Calculated properties

## Pb3TaTi2O9 (P-3m1)
r2SCAN results
average DOS within approximately ±0.4 eV of the Fermi level: 0.248 states/eV per atom

## TaRe3S5Te3 (P3m1)
HSE06+D3(BJ) results
remark: doubtful: it includes the strain energy of another functional's geometry
formation energy from the elements: -0.39 eV atom⁻¹

## TaScSr2O6 (P4/mmm)
SevenNet-0 (machine-learned potential) results
lowest optical-branch frequency at the BZ center (negative for an imaginary mode): -69.58 cm-1

## Pt7Zr4Ge6 (Im-3m)
PBEsol results
formation energy from the elements: -0.77 eV atom⁻¹

## 3R-molybdenum disulphide (R3m), +4.5% shear strain between [11-20] and [0001]
GFN1-xTB (tight binding) results
remark: doubtful: it relaxed to a cell whose proportions differ from the given one's by over 8%
electron effective mass m*: 0.79 m₀
experiment: MoS2 (P63/mmc): electron mass 0.85 m_e (approximate, electron-doped surface layer, density of order 1e13 cm-2, ARPES)

## Au8Rh (I4/mmm), +3% uniaxial strain along [001], other dimensions held
PET-OMat-S (machine-learned potential) results
strain energy: 7.045 meV per atom
uniaxial stress (tension positive): 4.186 GPa

## MnCoFe2 (P4/mmm)
MEAM (force field) results
V/N: 11.8 Å³ per atom

## BeP2 (P21/c)
r2SCAN results
V/N: 16.2 Å³ per atom

## AuNaCl4 (P21/c)
PET-OMAD-S+D3(BJ) (machine-learned potential) results
V/N: 23.0 Å³ per atom
experiment: volume 26.29 Å³/atom (diffraction)

## BaIrIn2 (Cmcm)
PBEsol results
average DOS within approximately ±0.2 eV of the Fermi level: 0.483 states/eV per atom

## AlBPSb (Pm), -1% biaxial strain in the (001) plane
HSE06 results
computed VBM–CBM gap: 0.00 eV

## PbSiGe6 (I-4)
TASK results
computed minimum direct energy gap: 0.245 eV